DFT results

r2SCAN+rVV10 run on Sc₂Te₃(001)/AlInAs₂(100) [zincblende (110)] interface finished: work of separation W_sep = 1.08 J/m^2, shortest interatomic distance across the interface = 2.67 Å, dipole potential step across the interface = -0.265 eV
r2SCAN+rVV10 with HSE06 band edges run on CuBS₂(101) with an Ar(110) overlayer finished: VBO (Ar relative to CuBS₂) = -5.64 eV, CBO (Ar relative to CuBS₂) = 2.03 eV
r2SCAN+rVV10 with HSE06 band edges run on CdTe(111)B with a PbI₂(0001) [4H polytype] overlayer finished: VBO (PbI₂ relative to CdTe) = -1.72 eV, CBO (PbI₂ relative to CdTe) = -0.811 eV
r2SCAN+rVV10 run on InF₃(0001)/Si(111) interface finished: shortest interatomic distance across the interface = 1.61 Å
r2SCAN+rVV10 with HSE06 band edges run on BaSnO₃(110) with a LaScO₃(001) overlayer finished: VBO (LaScO₃ relative to BaSnO₃) = 0.464 eV, CBO (LaScO₃ relative to BaSnO₃) = 3.72 eV
HSE06 run on rutile GeO2 (P42/mnm) finished: computed Eg^dir = 3.74 eV, bandgap calculated with spin–orbit coupling (SOC) = 3.74 eV; vs experiment: band gap = 4.6 eV (rutile), band gap = 4.68 eV (rutile)
r2SCAN run on HfTiFe2Sb2 (P-4m2) finished: theoretical density = 8.63 g/cm³, decomposition energy (negative if stable) = 55 meV per atom, atomization energy per atom = 4.59 eV atom⁻¹, electronic DOS g(EF) = 0.39 per eV per atom
r2SCAN+rVV10 run on Fm-3m Pd(100) on Pm-3m MgAu(110), fit 3 finished: work of separation W_sep = 3.51 J/m^2, shortest interatomic distance across the interface = 2.59 Å, contact potential difference = 1.01 eV
r2SCAN+rVV10 run on Au(100)/cubic GaN(110) interface, fit 2 (remark: this method failed a lab check: work of separation) finished: work of separation W_sep = 1.52 J/m^2
HSE06 run on α-PbO2-type SnO2 (Pbcn) finished: computed band gap = 3.13 eV; vs experiment: SnO2 (Pbcn): band gap = 3.74 eV (film, optical transmission)
r2SCAN+rVV10 run on C₅GeSi₄ (Cmc2₁, no. 36) finished: magnetic moment = 0.00 Bohr magnetons per atom
r2SCAN run on In₃O₁₂Sn₃Zr (P1, no. 1), no spin finished: formation energy per atom = -2.04 eV atom⁻¹
r2SCAN+rVV10 with HSE06 band edges run on Fm-3m KI(100) on P21 HfZrO4(001) [ferroelectric hafnia (100)] finished: VBO (KI relative to HfZrO₄) = 1.54 eV, CBO (KI relative to HfZrO₄) = 0.535 eV
r2SCAN+rVV10 run on Fm-3m ZrO2(110) on P2/c NiWO4(120) finished: work of separation W_sep = 1.88 J/m^2, shortest interatomic distance across the interface = 1.85 Å, dipole potential step across the interface = -1.57 eV
r2SCAN+rVV10 run on BiOCl(001)/Sb₂S₃(100) interface finished: work of separation W_sep = 0.224 J/m^2, shortest interatomic distance across the interface = 3.36 Å, dipole potential step across the interface = -0.0808 eV
r2SCAN run on Al₂C₃Nb₄Zr (R3̄m, no. 166) finished: theoretical density = 6.42 g/cm³, decomposition energy (negative if stable) = 10 meV per atom, atomization energy per atom = 6.82 eV atom⁻¹, electronic DOS g(EF) = 0.32 per eV per atom
r2SCAN+rVV10 with HSE06 band edges run on ZrN(100)–BiOCl monolayer interface (remark: this method failed a lab check: a barrier's change between two contacts, against spectra) finished: hole barrier height = 4.30 eV
r2SCAN run on CoNi₇Si₈ (P1̄, no. 2) finished: compression modulus = 185 GPa
r2SCAN+rVV10 with HSE06 band edges run on Zn₂PN₃(100) with a hexagonal GaN(101̄0) overlayer finished: VBO (GaN relative to Zn₂PN₃) = -0.209 eV, CBO (GaN relative to Zn₂PN₃) = -1.22 eV
r2SCAN+rVV10 run on Fm-3m TaC(100) on Fm-3m SrO(100) finished: shortest interatomic distance across the interface = 1.99 Å, dipole potential step across the interface = 2.18 eV
r2SCAN run on Ga₈Y₃ (Immm, no. 71) finished: formation energy per atom = -0.62 eV atom⁻¹
r2SCAN run on (211)-oriented Hf₃P surface (I4̄, no. 82) finished: surface energy = 2.10 J/m^2
r2SCAN+rVV10 with HSE06 band edges run on Zn₂SnO₄(001) [spinel (100)] with a NaCl(100) overlayer finished: VBO (NaCl relative to Zn₂SnO₄) = -0.919 eV, CBO (NaCl relative to Zn₂SnO₄) = 2.95 eV
r2SCAN+rVV10 run on Pt₂B(0001)/AlSb(110) interface, fit 3 (remark: this method failed a lab check: work of separation) finished: work of separation W_sep = 2.18 J/m^2